At the PBE+U level, Na2CaNiF7 (space group Ima2) shows a lattice constant a of 11.09 Å, a cell length b of 7.595 Å and a c-axis lattice parameter of 7.785 Å.
At the DFT (PBEsol) level, L11 PtPd shows a mean density of states in a window of roughly ±0.2 eV centred on EF of 1.837 states/eV per atom and a Fermi-surface average of vF of 3.492 10⁵ m/s.
At the DFT-LDA level, Bi3 Ca2 Mg4 P1 (space group Cm, #8) (remark: doubtful) shows a frequency of the lowest Γ-point optical mode (negative values denote imaginary frequencies) of -103.0 1/cm.
At the PET-MAD-S 1.6+D3(BJ) (machine-learned potential) level, Cd1 Cl6 Pt1 (space group R-3m, #166) (remark: without LO-TO splitting) shows a highest phonon wavenumber at q = 0 (without LO–TO splitting) of 342 1/cm.
At the DFT (PBE) level, Co1 Ge1 Ni1 Si1 (space group Pmn21, #31) (-1.2% (001) biaxial strain) (remark: doubtful) shows a shortest Co nearest-neighbour distance of 2.338 Å and a longest Co bond length in the first coordination shell of 2.813 Å.
At the DFT (PBE) level, a two-dimensional crystal of S1 Se1 Zr1 (at the lattice parameters of PtSSe) shows a calculated Eg of 0.45 eV.
According to DFT (PBE), Co3 O6 Pd1 Pt2 (space group C2/m, #12) (-2.4% (001) biaxial strain) has a mean density of states in a window of roughly ±0.4 eV centred on EF of 0.275 states/eV per atom.
Measurements on unstrained BaZrO3 (Pm-3m) find a volume of 14.73 Å³/atom (diffraction). At the PET-OMat-S (machine-learned potential) level, cubic perovskite barium zirconium oxide (-0.5% uniaxial deformation along [111]) shows a volume of 15.2 Å^3/atom.